First-principles data

compound & symmetry & system & method & remark & volume [Å³ per atom] & observed \\
\hline
tetragonal W7Al & P4/mmm & - & PET-OMat-S (machine-learned potential) & - & 16.0 & - \\
tetragonal In12NiCo & I4/mmm & (110) biaxial strain, ε = +1.5% & r2SCAN meta-GGA & - & 23.5 & - \\
monoclinic W5Mo4 & C2/m & (001) biaxial strain, ε = -2% & PET-MAD-S 1.6 (machine-learned potential) & - & 15.5 & - \\
hexagonal PtAs & P6_3/mmc & - & DFT (PBEsol) & - & 17.6 & - \\
rhombohedral C6H18B3Cl6N3Ge3 & R3c & - & rVV10 & - & 12.9 & - \\
orthorhombic Sc3LaO6 & Imm2 & (010) biaxial strain, ε = +1% & r2SCAN meta-GGA & - & 12.7 & - \\
trigonal GaInAs2 & P3m1 & - & PET-MAD-S 1.6 (machine-learned potential) & - & 25.7 & - \\
orthorhombic C2Cl4N3P & Cmcm & at 2 GPa & SevenNet-l3i5+D3(BJ) (machine-learned potential) & - & 17.5 & - \\
cubic InCr3 & Pm-3n & - & SevenNet-0 (machine-learned potential) & - & 14.0 & - \\
rhombohedral GaCr2N & R3m & spins antiparallel between neighbouring (11-20) planes & DFT (PBEsol) & - & 10.9 & - \\
trigonal MnCo2Fe3 & P-3m1 & - & DFT (PBEsol) & - & 10.9 & - \\
trigonal Al3Cu4PtNi2 & P3m1 & at 16 GPa & DFT (PBEsol) & - & 12.5 & - \\
hexagonal MnTiAs & P-62m & parallel (FM) spin order & r2SCAN meta-GGA & doubtful & 15.0 & - \\
Ca2Ag2CuNi7 & Pm & - & MACE-MPA-0 (machine-learned potential) & - & 14.4 & - \\
MnP-type MoAs & Pnma & +1% biaxial strain in the (001) plane & CHGNet 0.3.0 (machine-learned potential) & - & 16.7 & - \\
tetragonal CdAs2 & I4_122 & - & DFT (PBEsol) & - & 24.5 & - \\
monoclinic SnHgCu2STe3 & Cm & uniaxially strained by +3% along [010] & PET-OMAD-S (machine-learned potential) & - & 27.4 & - \\
Rb2MnBr4 & Fmmm & -1% uniaxial strain along [001] & DFT (PBEsol) & - & 32.9 & - \\
Pt5ZnSi & P4/mmm & - & PET-OMat-S (machine-learned potential) & - & 15.5 & - \\
orthorhombic SnTiLi8O8 & Amm2 & - & MACE-MPA-0 (machine-learned potential) & - & 10.7 & - \\
rhombohedral Zr3PtS6Se2 & R-3m & uniaxially strained by -1.6% along [0001] & HSE06 hybrid DFT & - & 23.1 & - \\
rhombohedral Ag2TeCl6 & R-3 & R-3 ordering, 67% unlike pairs & PET-OMAD-S+D3(BJ) (machine-learned potential) & - & 23.3 & - \\
tetragonal CuThPO & P4/nmm & - & r2SCAN meta-GGA & - & 15.7 & - \\
orthorhombic AlCsTe2 & Immm & at 4 GPa & r2SCAN meta-GGA & - & 34.4 & - \\
monoclinic InAl3Ga4As6Sb2 & Cm & - & PET-MAD-S 1.6 (machine-learned potential) & - & 25.0 & - \\
Ti3TaMn4 & C2/m & - & PET-OMat-S (machine-learned potential) & - & 13.6 & - \\
LiVRuSi & F-43m & - & SG4 & - & 12.2 & - \\
stannite-type HgCu2GeS4 & - & (110) biaxial strain, ε = -2% & DFT (PBEsol) & - & 19.0 & unstrained HgCu2GeS4 (I-42m): volume = 19.84 Å³/atom (diffraction) \\
orthorhombic PbLi2PH & Cmcm & - & SevenNet-0 (machine-learned potential) & doubtful: it relaxed to a cell whose proportions differ from the given one's by over 8% & 16.2 & - \\
tetragonal In2PSb & P-4m2 & at 3 GPa & r2SCAN+SOC & - & 23.2 & - \\
LiTlO & Pmmn & - & MACE-MPA-0 (machine-learned potential) & doubtful: it relaxed to a cell whose proportions differ from the given one's by over 8% & 19.3 & - \\
antiperovskite SnBa3O & - & - & LAK & - & 34.0 & volume = 32.34 Å³/atom (diffraction) \\